Computed values

Calculations on Al3PAs2 (space group P3m1) with DFT (LDA) yield an E_form of -0.5 eV per atom.

With DFT (LDA), we obtain for GeSi3 (space group P-4m2) a calculated lowest direct bandgap of 0.580 eV.

Calculations on ordered Ge0.5Si2.5N4 (space group Pm) (biaxially strained by -1% in the (001) plane) with PET-OMat-S (machine-learned potential) yield an average volume per atom of 11 Å³/atom.

Calculations on YInGeSiO7 (space group P1) (biaxially strained by -1% in the (001) plane) with PET-OMat-S+D3(BJ) (machine-learned potential) yield an average volume per atom of 13 Å³/atom.

Calculations on K2Hf2O5 (space group Pnna) (biaxially strained by -2.25% in the (001) plane) with DFT-PBEsol yield an average in-plane normal stress (+ tensile, − compressive) of -5.156 GPa.

With DFT-PBE, we obtain for Ti4InAlC2 (space group P-6m2) an E_form of -0.7 eV per atom.

With PBE+D3, we obtain for ordered Mg0.6Zn0.4O (space group I4/mmm) (at p = 10 GPa) an average volume per atom of 9 Å³/atom.

Calculations on ordered Hf0.5Ti0.5O2 (space group P-4m2) with DFT (LDA) (remark: doubtful) yield a hole effective mass (harmonic mean over directions) of 1.089 m0.

Calculations on alpha-quartz silica with DFT (LDA) yield an E_form of -3.0 eV per atom. As measured, it has a formation enthalpy of -910.6 kJ/mol (low-quartz, 298 K).

Calculations on an ultrathin sheet of ordered GaSe0.5S0.5 (in-plane strain: +3%, biaxial) with DFT-PBEsol yield an average nearest-neighbour interatomic distance of 2.432 Å, a geometric thickness (center to center of the outermost atoms) of 4.621 Å, a minimum first-shell coordination distance d_min of Ga of 2.402 Å and a maximum distance from Ga to its first-shell neighbors of 2.476 Å.

With DFT-r2SCAN, we obtain for CdHg2Zn2Te5 (space group Imm2) (+1.5% uniaxial strain along [100]) an elastic strain energy of 1.077 meV per atom and a tension-positive uniaxial stress of 0.702 GPa.

Calculations on ordered Mg0.5Zn0.5O (space group P3m1) with DFT (LDA) yield an average volume per atom of 12 Å³/atom.

Calculations on a sheet of Bi2S3 (on the lattice of Bi2Se3) with DFT-PBE yield a minimum optical phonon frequency ω_min at the Γ point (imaginary modes negative) of 36.13 cm⁻¹.

Calculations on magnesium cobaltite (MgCo2O4) (space group Pmmn) with PET-OMAD-S (machine-learned potential) yield an average volume per atom of 9 Å³/atom.

With DFT-PBEsol, we obtain for HfZrTi2O8 (space group Pm) a minimum first-shell coordination distance d_min of Zr of 1.963 Å and a maximum distance from Zr to its first-shell neighbors of 2.114 Å.

With DFT-PBEsol, we obtain for wurtzite zinc sulfide (space group P63mc) (under uniaxial strain of +0.8% in the [11-20] direction) an average volume per atom of 19 Å³/atom. In the lab, unstrained ZnS (P63mc) shows a volume of 19.81 Å³/atom (diffraction).

Calculations on La2FeAlO6 (space group Fm-3m) with DFT-PBEsol (remark: doubtful: the run may have ended in a false, metastable or unconverged electronic or spin state) yield a net magnetic moment μ of 0.5 Bohr magnetons per atom.

Calculations on chalcopyrite copper gallium telluride (space group I-42d) with PBE+D3 yield an average volume per atom of 28 Å³/atom.

With DFT-PBEsol, we obtain for Ga2NP (space group P3m1) an E_form of -0.3 eV per atom.

Calculations on CoNi2Cu3Sn2 (space group Pm) (under uniaxial strain of -1.5% in the [100] direction) with DFT-PBEsol yield a maximum distance from Co to its first-shell neighbors of 2.774 Å and an average lateral strain of 0.538 %.

With PET-OMat-S (machine-learned potential), we obtain for Hf3Ti2NbN6 (space group Amm2) (+3.38% shear strain between [001] and [010]) an elastic strain energy of 5.839 meV per atom and a tangential stress of 5.188 GPa.

Calculations on Na8InHg3Pb4 (space group P-6m2) (biaxially strained by +1.5% in the (0001) plane) with PET-MAD-S 1.6 (machine-learned potential) yield an average volume per atom of 30 Å³/atom.

With PBE+D4, we obtain for calcium chloride (CaCl2) (space group Fm-3m) (biaxially strained by +2% in the (001) plane) a calculated lowest direct bandgap of 4.730 eV. In the lab, unstrained CaCl2 (Pnnm) shows a band gap of 10.5 eV (single crystal, XPS and quantum yield).

With MACE-MPA-0 (machine-learned potential), we obtain for CsBa2PI2 (space group P-6m2) a minimum optical phonon frequency ω_min at the Γ point (imaginary modes negative) of 19.05 cm⁻¹.